LiNbO3-type FeGaO3 (R3c): theory against experiment

Bulk modulus
- calculated, DFT (r2SCAN): 223 GPa
- calculated, r2SCAN+U: 223 GPa
- calculated, r2SCAN+U+rVV10: 228 GPa
- experiment: 223 GPa (powder, synchrotron X-ray diffraction in a diamond anvil cell)